Computed values

Within an estimate of Ce³⁺'s light (r²SCAN+U ΔSCF and a learned potential's force constants, scaled to measurement), CaMgS2 (space group R-3m) is found to have an estimated energy of Ce³⁺'s 5d-4f emission of 2.53 eV. Within an estimate of Ce³⁺'s light (r²SCAN+U ΔSCF and a learned potential's force constants, scaled to measurement), SrSiF6 (space group R-3m) is found to have an estimated energy of Ce³⁺'s 5d-4f emission of 4.93 eV. Sr3Sc4O9 (space group R3) was studied in an estimate of Ce³⁺'s light (r²SCAN+U ΔSCF and a learned potential's force constants, scaled to measurement), where its estimated energy of Ce³⁺'s 5d-4f emission equals 1.83 eV. Within an estimate of Ce³⁺'s light (r²SCAN+U ΔSCF and a learned potential's force constants, scaled to measurement), Sr3Ge2B6O16 (space group P-1) is found to have an estimated energy of Ce³⁺'s 5d-4f emission of 3.38 eV. NaY(PO4)F (space group C2/m) was studied in an estimate of Ce³⁺'s light (r²SCAN+U ΔSCF and a learned potential's force constants, scaled to measurement), where its estimated energy of Ce³⁺'s 5d-4f emission equals 3.90 eV. Within an estimate of Ce³⁺'s light (r²SCAN+U ΔSCF and a learned potential's force constants, scaled to measurement), Lu4Hf3O12 (space group P-1) is found to have an estimated energy of Ce³⁺'s 5d-4f emission of 2.46 eV. monoclinic Sr2SiO4 was studied in an estimate of Ce³⁺'s light (PBEsol ΔSCF and a learned potential's force constants, scaled to measurement), where its estimated energy of Ce³⁺'s 5d-4f emission equals 2.96 eV. Within an estimate of Ce³⁺'s light (PBEsol ΔSCF and a learned potential's force constants, scaled to measurement), CaCO3 (space group P-1) is found to have an estimated energy of Ce³⁺'s 5d-4f emission of 3.41 eV. Within an estimate of Ce³⁺'s light (r²SCAN+U ΔSCF and a learned potential's force constants, scaled to measurement), Sr3B2S6 (space group R-3c) is found to have an estimated energy of Ce³⁺'s 5d-4f emission of 2.79 eV. Within an estimate of Ce³⁺'s light (PBEsol ΔSCF and a learned potential's force constants, scaled to measurement), Ca3Al2O6 (space group P21) (remark: in a strongly distorted host) is found to have an estimated energy of Ce³⁺'s 5d-4f emission of 2.42 eV. Cs2NaGdCl6 (space group Fm-3m) was studied in an estimate of Ce³⁺'s light (r²SCAN+U ΔSCF and a learned potential's force constants, scaled to measurement), where its estimated energy of Ce³⁺'s 5d-4f emission equals 3.47 eV. Y2BeO4 (space group Pnma) was studied in an estimate of Ce³⁺'s light (r²SCAN+U ΔSCF and a learned potential's force constants, scaled to measurement), where its estimated energy of Ce³⁺'s 5d-4f emission equals 2.77 eV. Within an estimate of Ce³⁺'s light (r²SCAN+U ΔSCF and a learned potential's force constants, scaled to measurement), BaSeO3 (space group P21/m) is found to have an estimated energy of Ce³⁺'s 5d-4f emission of 3.52 eV. Within an estimate of Ce³⁺'s light (r²SCAN+U ΔSCF and a learned potential's force constants, scaled to measurement), Sr3Ga2N4 (space group Pnna) is found to have an estimated energy of Ce³⁺'s 5d-4f emission of 2.11 eV. Within an estimate of Ce³⁺'s light (r²SCAN+U ΔSCF and a learned potential's force constants, scaled to measurement), La2MgHfO6 (space group R-3) is found to have an estimated energy of Ce³⁺'s 5d-4f emission of 3.35 eV. CaSc2O4 (space group Pnma) was studied in an estimate of Ce³⁺'s light (r²SCAN+U ΔSCF and a learned potential's force constants, scaled to measurement), where its estimated energy of Ce³⁺'s 5d-4f emission equals 2.26 eV. Within an estimate of Ce³⁺'s light (r²SCAN+U ΔSCF and a learned potential's force constants, scaled to measurement), okayamalite (Ca2SiB2O7) is found to have an estimated energy of Ce³⁺'s 5d-4f emission of 3.40 eV. K3GdI6 (space group P21/c) was studied in an estimate of Ce³⁺'s light (r²SCAN+U ΔSCF and a learned potential's force constants, scaled to measurement), where its estimated energy of Ce³⁺'s 5d-4f emission equals 3.09 eV. Within an estimate of Ce³⁺'s light (r²SCAN+U ΔSCF and a learned potential's force constants, scaled to measurement), K3GdI3Br3 (space group R3) is found to have an estimated energy of Ce³⁺'s 5d-4f emission of 3.33 eV. Within an estimate of Ce³⁺'s light (PBEsol ΔSCF and a learned potential's force constants, scaled to measurement), Ca2MgO3 (space group P-3m1) is found to have an estimated energy of Ce³⁺'s 5d-4f emission of 2.26 eV. K2TlGdI6 (space group C2) was studied in an estimate of Ce³⁺'s light (PBEsol ΔSCF and a learned potential's force constants, scaled to measurement), where its estimated energy of Ce³⁺'s 5d-4f emission equals 3.26 eV. ordered Sr0.25Ca0.75O (space group Pm-3m) was studied in an estimate of Ce³⁺'s light (r²SCAN+U ΔSCF and a learned potential's force constants, scaled to measurement), where its estimated energy of Ce³⁺'s 5d-4f emission equals 2.29 eV. Sr3(BO3)P (space group P63/mmc) was studied in an estimate of Ce³⁺'s light (r²SCAN+U ΔSCF and a learned potential's force constants, scaled to measurement), where its estimated energy of Ce³⁺'s 5d-4f emission equals 2.52 eV. delta′-SrSiO3 was studied in an estimate of Ce³⁺'s light (r²SCAN+U ΔSCF and a learned potential's force constants, scaled to measurement), where its estimated energy of Ce³⁺'s 5d-4f emission equals 3.54 eV.